{"formula": "tetragonal TiBaO3", "sg": "P4mm", "case": "+1.6% (100) biaxial strain", "xc": "r²SCAN+D3(BJ)", "lowest optical phonon at the zone centre (negative if imaginary) [cm⁻¹]": -199.7}
{"formula": "tetragonal V2ZnO4", "xc": "PBE", "net moment [μB per atom]": 0.0}
{"formula": "Ti5Ge3", "sg": "P6_3/mcm", "case": "uniaxial strain ∥ [1-100]: -2%", "xc": "PBEsol", "lattice constant a [Å]": 7.403, "lattice constant c [Å]": 5.160, "density [g/cm³]": 6.114, "mean distance to the nearest neighbour [Å]": 2.552, "shortest distance from Ti to its first shell of neighbours [Å]": 2.530, "longest distance from Ti to its first shell of neighbours [Å]": 3.266, "experiment": "unstrained Ti5Ge3 (D8_8, P63/mcm): a = 7.563, c = 5.228 Å"}
{"formula": "ZrGeSi2O8", "sg": "C2/m", "xc": "rigid-ion Morse (force field)", "bulk modulus [GPa]": 292}
{"formula": "γ-CuBr", "sg": "F-43m", "case": "+1% uniaxial strain along [111]", "xc": "GFN1-xTB (tight binding)", "calculated band gap [eV]": 2.2, "experiment": "unstrained CuBr (cubic, F-43m): band gap 2.94 eV (293 K)"}
{"formula": "TiMoN2", "sg": "C2", "xc": "PET-OMat-S (machine-learned potential)", "energy of formation [eV per atom]": -1.0}
{"formula": "GeSi3O8", "sg": "Pmmm", "xc": "r²SCAN0", "remark": "doubtful: it includes the strain energy of another functional's geometry", "energy relative to the Immm order [meV/atom]": 8.864}
{"formula": "Ca2Li2SbAs", "sg": "Pmm2", "case": "+2.4% uniaxial deformation along [100], cell otherwise fixed", "xc": "PBE", "density of states within about 0.2 eV of the Fermi level [states/eV per atom]": 0.129, "energy relative to the unstrained cell [meV/atom]": 2.432, "uniaxial stress, positive in tension [GPa]": 1.606}
{"formula": "Ag5CdPb2", "sg": "Pmm2", "xc": "r2SCAN", "volume [Å³ per atom]": 21}
{"formula": "NiPdCsF5", "sg": "Imma", "xc": "r2SCAN", "net moment [μB per atom]": 0.0}
{"formula": "SrSnO2", "sg": "P21/m", "xc": "LDA", "remark": "without LO-TO splitting", "top optical phonon [cm⁻¹]": 560}
{"formula": "GaSc3O6", "sg": "R3", "case": "+0.5% biaxial strain in the (0001) plane", "xc": "HSE06", "calculated band gap [eV]": 6.1}
{"formula": "Na2NiO2", "sg": "Immm", "case": "+3% uniaxial strain along [100], other dimensions held", "xc": "r2SCAN", "lowest optical phonon at the zone centre (negative if imaginary) [cm⁻¹]": 147.4}
{"formula": "NiCoFe2", "sg": "P4/mmm", "case": "uniaxial strain ∥ [001]: +1%", "xc": "PET-OMat-S (machine-learned potential)", "volume [Å³ per atom]": 11}
{"formula": "Ni3Mn", "sg": "Pm-3m", "xc": "LDA", "volume [Å³ per atom]": 10, "experiment": "volume 11.60 Å³/atom (diffraction)"}
{"formula": "W4Se7Te", "sg": "Cm", "xc": "GFN1-xTB (tight binding)", "remark": "doubtful", "mean electron mass [electron masses]": 0.57}